Calculated properties

formula	space group	case	theory	remark	result	experimental value
NiAgCu2	No. 166	-	PBE	-	D(E) averaged from about 0.2 eV below to about 0.2 eV above EF 0.540 states/eV per atom; mean magnitude of the group velocity on the Fermi surface 5.420 10⁵ m/s; spin polarization around the Fermi energy -11.58 %; max. atomic spin moment ms 0.149 μB	-
Fe5Co4Ni	No. 166	under biaxial strain of +2.25% in the (0001) plane	PBEsol	-	cell length a 4.047 Å; unit-cell edge length c 23.93 Å; theoretical density 8.419 g/cm^3; average distance from each atom to its closest neighbor 2.386 Å; d_min(Ni–first shell) 2.407 Å; longest Ni bond length in the first coordination shell 2.475 Å	-
Ge3Si3N8	Pm	-	PBE	-	volume 12 Å³ per atom	-
La2MnAlO6	No. 123	-	vdW-DF-cx	doubtful	net spin moment 0.4 Bohr magnetons per atom	-
ordered Sn0.25Si0.25Ge0.5	No. 122	+2% [001] uniaxial strain	PET-MAD-S 1.6 (machine-learned potential)	-	lowest zone-center optical phonon frequency (negative if imaginary) 72.25 cm^-1	-
Al2AsSb	P-4m2	-	PET-MAD-S 1.6+D3(BJ) (machine-learned potential)	-	ΔHf -0.4 eV per atom	-
GeSb2S2Te2	No. 119	-	PET-OMat-S (machine-learned potential)	without LO-TO splitting	highest Γ-point phonon frequency 230 cm^-1	-
Pb2BiNbO6	No. 25	-	SevenNet-0 (machine-learned potential)	-	ΔHf -1.7 eV per atom	-
MgZnO2	Pmmn	+3.6% uniaxial strain along [001]	PBE	-	volume 10 Å³ per atom	-
Cd2V2O7 (cadmium pyrovanadate)	No. 12	under biaxial strain of -3.6% in the (001) plane	PET-MAD-S 1.6 (machine-learned potential)	-	elastic strain energy 10.15 meV atom⁻¹; direction-averaged in-plane stress σip (positive for tension) -3.299 GPa	-
Mn2P2S3Te3	-	sheet, +4% biaxial strain in its plane	SevenNet-0 (machine-learned potential)	-	elastic strain energy 14.88 meV atom⁻¹; mean normal membrane stress (tension positive) 1.590 N/m	-
PbGe7	No. 25	-	GFN1-xTB (tight binding)	-	volume 26 Å³ per atom	-
alpha-quartz silica	No. 152	-	SevenNet-0 (machine-learned potential)	-	volume 13 Å³ per atom	volume = 12.55 Å³/atom (diffraction)
ThCu2H2	No. 191	-	SevenNet-0 (machine-learned potential)	-	lowest zone-center optical phonon frequency (negative if imaginary) 39.72 cm^-1	-
NaAu2Ni2P4	No. 164	-	LDA	-	volume 17 Å³ per atom	-
ordered Ba0.5Sr0.5TiO3	No. 123	-	PBE	-	volume 13 Å³ per atom	-
SrCdCr4O8	Immm	-	PBE+U	-	max. atomic spin moment ms 2.950 μB	-
AlN (aluminum nitride)	-	-	PBEsol	-	orientationally averaged effective hole mass (harmonic average) 0.627 m_e	-
In2GaAlAs4	Cm	-	revPBE	doubtful: it includes the strain energy of another functional's geometry	ΔHf -0.3 eV per atom	-
ordered CoGa0.5Al0.5	No. 123	+3% [110] uniaxial strain	PBE	without LO-TO splitting	highest Γ-point phonon frequency 347 cm^-1	-
AuHgSn8	No. 21	-0.8% [100] uniaxial strain	PET-MAD-S 1.6 (machine-learned potential)	-	elastic strain energy 0.208 meV atom⁻¹; axial stress under uniaxial loading (tensile positive) -0.314 GPa	-
HfGeO4 (hafnium germanate)	No. 119	-	MS2	-	CBM effective mass 0.49 m_e	-
ordered Ga0.25Al0.75N	No. 156	-	HSE06	-	theoretical band gap 4.5 eV	Ga0.25Al0.75N (alloy, P63mc): band gap = 5.2 eV (film, doped, 295 K, photoluminescence)
ordered ZrS1.5Se0.5	No. 156	-	PBE+D3(BJ)	doubtful	unit-cell edge length c 12.04 Å	-